DFT results

Within HISS+SOC, In$_{3}$Al$_{4}$As$_{7}$ (indium aluminum arsenide) [R3m, rhombohedral] is found to have an electron effective mass of 0.10 m₀.

BaSiF [R$\bar{3}$m, rhombohedral] was studied in r2SCAN+rVV10 (remark: doubtful: the gap is so narrow that the bands may be crossed or inverted), where its calculated direct gap E$_{g}$,dir equals 0.247 eV.

Pb5GeSe6 [C2/m] was studied in MACE-MPA-0 (machine-learned potential), where its Hill-averaged shear modulus G$_{H}$ equals 22.09 GPa, its isotropic Young's modulus in the Voigt–Reuss–Hill (VRH) scheme equals 56.91 GPa, its ν$_{VRH}$ equals 0.288, its longitudinal sound velocity v$_{l}$ (polycrystalline) equals 3.133 km/s, its transverse acoustic velocity v$_{T}$ in polycrystalline form equals 1.709 km/s and its θ$_{D}$ from the mean sound velocity equals 184.8 K.

YIrNiP$_{2}$ (yttrium iridium nickel phosphide) [I$\bar{4}$m2, tetragonal] was studied in MACE-MPA-0 (machine-learned potential), where its Hill-averaged shear modulus G$_{H}$ equals 42.57 GPa, its isotropic Young's modulus in the Voigt–Reuss–Hill (VRH) scheme equals 115.8 GPa, its second-order elastic constant C$_{11}$ equals 239.5 GPa, its second-order elastic constant C$_{12}$ equals 80.43 GPa, its second-order elastic constant C$_{13}$ equals 101.5 GPa and its second-order elastic constant C$_{33}$ equals 192.7 GPa.

the Ta-Co compound TaCo [Pm$\bar{3}$m, cubic] (keeping the VCo lattice) was studied in hybrid DFT (HSE06), where its calculated electronic band gap equals 0.00 eV.

cubic yttria was studied in DFT (PBEsol) (remark: without LO-TO splitting), where its maximum zone-center phonon frequency (no LO-TO splitting) equals 584 1/cm. Experimentally, Y2O3 (Ia-3) has a highest zone-centre phonon of 592 cm⁻¹ (powder, Raman).

RbMgAuSe$_{2}$ (rubidium magnesium gold selenide) [P2/c, monoclinic] (keeping the KMgAuSe$_{2}$ lattice) was studied in DD-RSH-CAM, where its calculated electronic band gap equals 3.83 eV.

Within DFT (r2SCAN), TlIO$_{3}$ (thallium(I) iodate) [R3m, rhombohedral] is found to have a V/N of 18.3 Å3/atom.

Within r2SCAN+D3(BJ)-ATM, Y$_{3}$CuSnS$_{7}$ (yttrium copper tin sulfide) [P6$_{3}$, hexagonal] is found to have a mean electronic dielectric constant ε$_{∞}$ of 7.068 and an orientationally averaged refractive index in the long-wavelength limit of 2.659.

Within LC-ωPBE, MgCd$_{3}$S$_{3}$Te [R3m, rhombohedral] (remark: without LO-TO splitting) is found to have a maximum zone-center phonon frequency (no LO-TO splitting) of 325 1/cm.

Within DFT (r2SCAN), In$_{3}$Al$_{2}$GaSb$_{6}$ (indium aluminum gallium antimonide) [C2/m, monoclinic] (remark: without LO-TO splitting) is found to have a maximum zone-center phonon frequency (no LO-TO splitting) of 210 1/cm.

Within r2SCAN+rVV10, In$_{4}$SnO$_{8}$ (indium tin oxide) [C2/m, monoclinic] (-0.8% axial strain in the [001] direction) is found to have a calculated direct gap E$_{g}$,dir of 2.043 eV.